Computed values

PET-MAD-S 1.6 (machine-learned potential) run on monoclinic Au-In-Sn compound Au4InSn [No. 5], (001)-plane biaxial strain: -0.8% (remark: doubtful) finished: mean atomic volume = 20.9 Å³ per atom
PBEsol run on tetragonal Sc2PBr [No. 123] finished: mean atomic volume = 18.0 Å³ per atom
PBE run on α-FeBiO3, external pressure of 2 GPa finished: mean atomic volume = 12.5 Å³ per atom [experiment: FeBiO3 (R3c) at ambient pressure: volume 12.48 Å³/atom (diffraction)]
PET-OMAD-S (machine-learned potential) run on trigonal Pb2TiNbSe6 (lead titanium niobium selenide) [No. 164] finished: mean atomic volume = 24.0 Å³ per atom
PBE run on zeta-Nb2O5, +2% [010] uniaxial strain finished: mean atomic volume = 12.6 Å³ per atom [experiment: unstrained Nb2O5 (C2/c): volume 11.91 Å³/atom (diffraction)]
PBE run on trigonal InPN2 [No. 156] finished: mean atomic volume = 15.8 Å³ per atom
r2SCAN run on rhombohedral Ba3WO6 (barium tungsten oxide) [No. 148], (0001)-plane biaxial strain: -0.8% finished: mean atomic volume = 18.4 Å³ per atom
PBE run on cubic Pd-Fe compound PdFe [No. 221] (remark: not the ground state) finished: mean atomic volume = 14.2 Å³ per atom
TPSS run on tetragonal Sr2HfZrO6 (strontium hafnium zirconium oxide) [No. 87] finished: mean atomic volume = 13.9 Å³ per atom
PBE run on InSb-I finished: mean atomic volume = 36.9 Å³ per atom [experiment: volume 33.85 Å³/atom (diffraction)]
r2SCAN run on LaPd2Al3 [P6/mmm] finished: mean atomic volume = 18.6 Å³ per atom [experiment: volume 18.51 Å³/atom (diffraction)]
PBEsol run on BeSe [P42/mnm] finished: mean atomic volume = 17.7 Å³ per atom
PET-MAD-S 1.6 (machine-learned potential) run on orthorhombic Pd-Zn-Al compound PdZnAl6 [No. 47] finished: mean atomic volume = 15.2 Å³ per atom
r2SCAN run on SnGe [P63/mmc] finished: mean atomic volume = 24.2 Å³ per atom
MACE-MPA-0 (machine-learned potential) run on rhombohedral Mg3GaAlO6 (magnesium gallium aluminum oxide) [No. 160], +1% [0001] uniaxial strain finished: mean atomic volume = 11.3 Å³ per atom
PBE run on monoclinic RuPt2NiGe4 (ruthenium platinum nickel germanide) [No. 6], -4.5% [010] uniaxial strain finished: mean atomic volume = 15.8 Å³ per atom